FePt₄Zn [P4/mmm]; PBEsol; DOS within ~0.2 eV of EF: 0.609 states/eV per atom; spin polarization P close to the Fermi level: -16.29 %; Hill-averaged shear modulus GH: 87.62 GPa; Young's modulus E in the Hill approximation: 234.3 GPa; stiffness matrix element C11: 412.8 GPa; stiffness matrix element C12: 126.6 GPa
Eu₂SiN₂O₂ [P3̄m1], 2 GPa; PBEsol; V/N: 15.3 Å^3/atom
Ru3Ni [Pmm2], -0.75% biaxial strain in the (001) plane; WC; DOS within ~0.2 eV of EF: 1.027 states/eV per atom; mean Fermi speed: 3.445 10⁵ m/s
CrMoP₂ [P6̄m2], P6̄m2 configuration, 6% heteroatomic pairs; HSE06 (remark: doubtful: it includes the strain energy of another functional's geometry); formation energy from the elements: -0.37 eV/atom
Cs₅AuO₂Te [P4/mmm], [001] axis strained uniaxially by +0.75%; r²SCAN; onset energy of strong light absorption (abs. coeff. 10/μm): 2.724 eV; reflectance (589 nm): 12.78 %; refractive index n (λ = 589 nm): 2.113; absorption index k at 589 nm: 0.022; refractive index n (λ = 193 nm): 1.440; absorption index k at 193 nm: 0.933
C₂H₈ClNOSi [P1̄]; B3PW91; theoretical minimum direct band gap: 7.101 eV
Ta5CN4 [R-3m], at 6 GPa; r²SCAN; DOS within ~0.2 eV of EF: 0.338 states/eV per atom
Sc5Ge3 [P63/mcm], -3% biaxial strain in the (0001) plane; HSE06; total energy per atom referenced to zero strain: 30.74 meV/atom; average in-plane stress (σxx + σyy)/2 (tensile > 0): -8.632 GPa
Mg₅Y₃ [I4/mmm], same cell size and shape as Mg₅Sc₃; HSE06; theoretical Eg: 0.00 eV
Pd₅Au₂Cu [I4/mmm], [100] axis strained uniaxially by +2.25%; SevenNet-0 (machine-learned potential); total energy per atom referenced to zero strain: 1.917 meV/atom; uniaxial stress (tension positive): 1.577 GPa
TiSHCl [R3m], -0.8% biaxial strain in the (0001) plane; TM; directionally averaged hole effective mass (harmonic mean): 1.021 m0
Ni₄GeS₄Se [R3m]; LDA; DOS within ~0.2 eV of EF: 0.658 states/eV per atom
SrMgSSe [R3m]; B1WC; theoretical minimum direct band gap: 3.698 eV
Ti₂Mn₂Co₂AlGe [P4̄m2], same cell size and shape as Ti₂Mn₂Ir₂AlGe; r²SCAN (remark: doubtful); total magnetic moment per atom: 0.97 μ_B/atom
InAlO₂ [Cm]; MACE-MPA-0 (machine-learned potential); V/N: 18.1 Å^3/atom
SnGeSTe [Pm], ε = +3% along [010], all other strain components zero; vdW-DF-C09; theoretical Eg: 0.61 eV
BaSrLaTaO₆ [Cm], [001] axis strained uniaxially by -1.5%; AM05; theoretical minimum direct band gap: 3.832 eV
Pd₂AuMg [P4₂/mmc], [110] axis strained uniaxially by +1.5%; LDA; DOS within ~0.4 eV of EF: 0.312 states/eV per atom
HfZrSnSe₆ [P312]; rev-vdW-DF2 (remark: without LO-TO splitting); highest Γ-point phonon frequency: 228 1/cm
Co3PdNi4 [C2/m], +2% biaxial strain in the (100) plane; PBEsol; DOS within ~0.2 eV of EF: 1.226 states/eV per atom; spin polarization P close to the Fermi level: -74.30 %; maximum site-projected spin moment: 1.744 μ_B; total energy per atom referenced to zero strain: 7.566 meV/atom; average in-plane stress (σxx + σyy)/2 (tensile > 0): 5.150 GPa
Ta₅W₂ [C2/m]; vdW-DF3-opt2; DOS within ~0.2 eV of EF: 0.931 states/eV per atom
Ag7Ga [Fmmm]; r²SCAN; V/N: 17.1 Å^3/atom
C10H8Cl2F2N2Pt [P-1], at 1 GPa; HSE06+D3(BJ); V/N: 10.9 Å^3/atom [measured: C10H8Cl2F2N2Pt (P-1) at ambient pressure: volume = 11.95 Å³/atom (150 K, diffraction)]
Ta₄SeS₁₁ [Pm]; SG4; DOS within ~0.4 eV of EF: 0.173 states/eV per atom